First-principles data

1. face-centered cubic Pt: GFN1-xTB (tight binding) V/N 17.3 Å³ per atom; vs measured: volume = 15.09 Å³/atom (diffraction)
2. VW3S7Se (P3m1), ε_biax = +1% in the (0001) plane: PBE+D3(BJ) V/N 17.7 Å³ per atom
3. WPtSi (Pnma): PBEsol V/N 14.3 Å³ per atom
4. PdK2C2 (P-3m1): MACE-MPA-0 (machine-learned potential) V/N 24.3 Å³ per atom
5. zinc-blende GaAs, uniaxially strained by +3% along [110]: SevenNet-0 (machine-learned potential) V/N 24.1 Å³ per atom; vs measured: unstrained GaAs (F-43m): volume = 22.59 Å³/atom (diffraction)
6. Sn4CuAu3 (P-3m1), uniaxially strained by +1.6% along [1-100]: PBEsol V/N 21.5 Å³ per atom
7. ZnMnO2 (P3m1), ε_biax = -1.5% in the (0001) plane: rigid-ion Morse (force field) V/N 12.6 Å³ per atom
8. InCoAu2 (P3m1): SevenNet-l3i5 (machine-learned potential) V/N 17.2 Å³ per atom
9. cubic ZrCaO3 (Pm-3m): PBEsol V/N 13.8 Å³ per atom; vs measured: volume = 12.99 Å³/atom (diffraction)
10. GaIn2P2As (Cm): PBE V/N 25.5 Å³ per atom
11. Mo2WNbSe8 (P3m1), ε_biax = -3% in the (0001) plane: PBE+D3(BJ) V/N 19.1 Å³ per atom
12. layered perovskite Sr2MoO4 (I4/mmm): PBE V/N 14.3 Å³ per atom
13. SrC2-II (C2/c), uniaxially strained by -1% along [001]: optB88-vdW V/N 19.2 Å³ per atom; vs measured: unstrained SrC2 (C2/c): volume = 19.25 Å³/atom (diffraction)
14. Zr2SrCaO6 (Pmm2): PBE V/N 14.6 Å³ per atom
15. MoTa (Pm-3m): revTPSS V/N 16.5 Å³ per atom
16. Sn3SiO8 (Cmmm): PBE V/N 11.3 Å³ per atom
17. In2CuLiSe4 (I-4), ε_biax = -3.6% in the (001) plane: PET-OMAD-S (machine-learned potential) V/N 24.1 Å³ per atom
18. Sn3In5Au3Sb (Amm2), ε_biax = -0.75% in the (001) plane: MACE-MPA-0 (machine-learned potential) V/N 27.0 Å³ per atom
19. YAl3O6 (C2/m), -2.4% biaxial strain in the (001) plane: PBE V/N 11.3 Å³ per atom
20. HfSiC2 (R3m): PET-MAD-S 1.6 (machine-learned potential) V/N 13.1 Å³ per atom
21. AlN (P-6m2): r2SCAN+rVV10 V/N 11.8 Å³ per atom; vs measured: AlN (P63mc): volume = 10.43 Å³/atom (diffraction)
22. Sb (P63/mmc): PBE+D3 V/N 30.1 Å³ per atom; vs measured: volume = 25.11 Å³/atom (diffraction)
23. ZnPbS2 (R-3m): PBEsol V/N 20.3 Å³ per atom
24. Al2Cu2Pd2Au3 (P3m1), uniaxially strained by -0.75% along [0001]: PBEsol V/N 14.8 Å³ per atom